Computed values

* KF [Fm-3m], (001) surface, 15.9 Å film: DFT (PBEsol) average nearest-neighbor distance 2.632 Å, geometric slab thickness excluding atomic radii 13.25 Å, shortest interatomic distance 2.620 Å
* Al$_3$Ru$_2$, slab cut parallel to the (001) plane, about 14 Å thick: rSCAN vacuum work function 3.36 eV
* MgO$_6$Zn$_5$ [P3m1], neutral $\mathrm{Li_{i}}$, 36-atom cell: DFT (PBE) maximum displacement of a host atom from its unrelaxed position 0.183 Å
* Ni3Sn4 [C2/m]: DFT (PBEsol) formation energy -0.30 eV per atom; vs measured: formation enthalpy -168 kJ/mol
* C54 Ge$_2$Ti [Fddd], (001) slab, 6.6 Å film: revPBE calculated bandgap energy 0.00 eV; vs measured: bulk Ge2Ti (Fddd): band gap 0 eV (metallic, no gap)
* AlPbZr$_4$ [P$\bar{6}$m2]: DFT (PBEsol) lattice parameter a 4.985 Å, unit cell dimension c 5.889 Å
* Ga$_2$Ta$_3$ [P4/mbm], (100) slab, 6.8 Å film: optB88-vdW vacuum work function 4.17 eV
* beta-BiI [C2/m], Br substituting for I (site 2 of 2), 1 in 12: r2SCAN+D3(BJ) calculated largest eigenvalue gap in the neighborhood of the Fermi level 1.026 eV, calculated gap between the highest occupied and lowest unoccupied levels 1.026 eV; vs measured: BiI (C2/m): band gap 0.12 eV (at 316 K, by angle-resolved photoemission, on a single crystal)
* 2H delafossite CuInO$_2$, (11$\bar{2}$0) slab, 6.6 Å film: DFT (PBEsol) ionization energy 4.71 eV
* BiLi$_2$O$_6$Sb [R3]: vdW-DF-cx v$_t$ (polycrystal) 2.392 km s⁻¹, θ$_D$^el 344.8 K
* HfS$_6$Sn$_2$ [C2/m], 2D slab, 2 layers: PBE+D3(BJ) electron effective mass m* 1.09 m0
* TiNbC2 [R-3m], (11-20) surface, 4.6 Å film: DFT (PBEsol) vacuum work function 3.94 eV